BaFe2Al2 [C2/c]
functional: PBE
lattice constant a: 11.33 Å
b-axis lattice constant: 6.548 Å
c lattice constant: 7.553 Å
conventional unit cell angle β: 130.7 °

anatase-type tin dioxide, +2.4% biaxial strain in (001), no Poisson relaxation
functional: PET-OMat-S (machine-learned potential)
E(ε) − E(0): 15.00 meV/atom
mean in-plane stress (negative in compression): 6.525 GPa

Zn5S4Se [R3m]
functional: vdW-DF-cx
V/N: 20.1 Å³ per atom

zirconium nitride [P63/mmc]
functional: LDA
V/N: 11.6 Å³ per atom
measured: ZrN (Fm-3m): volume 11.99 Å³/atom (diffraction)

zinc germanium nitride [Pmn21]
functional: PBEsol
V/N: 11.6 Å³ per atom
measured: ZnGeN2 (Pna21): volume 11.40 Å³/atom (diffraction)

Ca4PI5 [I4/mmm], in the unit cell of Ca4AsI5
functional: HSE06@PBE
computed E_gap: 3.02 eV

MnFeAs [P-62m]
functional: PBE
remark: doubtful
density of states N(E) averaged over approximately E_F ± 0.2 eV: 0.433 states/eV per atom
spin polarization near the Fermi level: -28.56 %

cesium silver antimony chloride double perovskite [Fm-3m]
functional: vdW-DF
V/N: 32.7 Å³ per atom
measured: volume 30.32 Å³/atom (213 K, diffraction)